Calculated properties

Cu2ZnSiS2Te2 (C2), +1.5% biaxial strain in the (001) plane | HSE06 | largest Si–ligand distance in the first coordination shell: 2.175 Å | lattice strain Δd/d0 of the (001) planes: -1.446 %
orthorhombic TiNi5 (No. 65) | HSE03 | near-Fermi-level density of states (DOS, window half-width ≈ 0.2 eV): 0.615 states/eV per atom
tetragonal HfPdCuGe2 (No. 119) | LAK | near-Fermi-level density of states (DOS, window half-width ≈ 0.2 eV): 0.241 states/eV per atom
cubic CuGaGe (No. 216) | HSE06 | E_form: 0.03 eV per atom
orthorhombic Sr2CdO3 (No. 71) | LDA | V/N: 14.8 Å^3/atom
orthorhombic MgAlInSe4 (No. 74) | r²SCAN+D3(BJ) | electron effective mass m*: 0.33 m₀
trigonal TiGe2O6 (No. 162) | PBEsol | B0: 235 GPa
triclinic Nb2MoO8 (No. 1) | SevenNet-l3i5 (machine-learned potential) | frequency of the lowest Γ-point optical mode (negative values denote imaginary frequencies): 53.11 1/cm
MnP-type PtGe (Pnma), -1.5% biaxial strain in the (100) plane | PBEsol | V/N: 16.0 Å^3/atom [measured: unstrained PtGe (Pnma): volume = 16.08 Å³/atom (diffraction)]
trigonal BaTiNb2O8 (No. 164), -3% axial strain in the [11-20] direction | vdW-DF3-opt2 | calculated band-gap energy: 2.94 eV
Ti2W3 (R-3m), +1% biaxial strain in the (0001) plane | r2SCAN (remark: without LO-TO splitting) | top zone-centre optical mode: 273 1/cm
monoclinic selenium(IV) fluoride (No. 4), 1 GPa | rVV10 (remark: doubtful) | V/N: 14.7 Å^3/atom
Heusler ScPd2Sn (No. 225), +3% axial strain in the [001] direction | HSE06 | near-Fermi-level density of states (DOS, window half-width ≈ 0.2 eV): 0.364 states/eV per atom | average electron speed at the Fermi level: 6.394 10⁵ m/s
tetragonal ZrV2N3 (No. 129) | PBEsol | E_form: -1.31 eV per atom
ScYAuAg (F-43m) | r2SCAN | density ρ: 8.461 g/cm3 | average nearest-neighbour interatomic distance: 3.035 Å | unit-cell edge length a: 7.009 Å | average Sc-site bond length (8 nearest neighbors): 3.035 Å
tetragonal Sr2Ca2Sb2S (No. 139), in the Sr2Ca2Bi2S lattice | HSE06 | frequency of the lowest Γ-point optical mode (negative values denote imaginary frequencies): 43.86 1/cm
monoclinic Li2MgSnTe4 (No. 10) | HSE06 | calculated band-gap energy: 0.00 eV
rhombohedral tin(II) selenide (No. 166) | HSE06 | calculated band-gap energy: 0.24 eV [measured: SnSe (orthorhombic distorted rocksalt): band gap = 0.9 eV]
orthorhombic P3Cl (No. 36) | LDA (remark: doubtful) | E_form: -0.01 eV per atom
AuZnGaSe3 (Cm) | r2SCAN | density ρ: 6.580 g/cm3 | average nearest-neighbour interatomic distance: 2.438 Å | unit-cell edge length a: 13.47 Å | length of lattice vector b: 4.024 Å | c lattice constant: 5.870 Å | conventional unit-cell parameter β: 115.5 degrees
CuAgZnSiS4 (I-4) | PBEsol (remark: without LO-TO splitting) | top zone-centre optical mode: 490 1/cm
Ga2NAs (P3m1), +1.5% biaxial strain in the (11-20) plane | PBEsol | ΔE vs. the undeformed cell: 3.584 meV atom⁻¹ | average in-plane stress (σxx + σyy)/2 (tensile > 0): 2.477 GPa
LaAsTe (P4/nmm) | HSE06 (remark: without LO-TO splitting) | top zone-centre optical mode: 160 1/cm
rhombohedral Na2CaPbCl6 (No. 146) | r²SCAN+rVV10 | electron effective mass m*: 1.35 m₀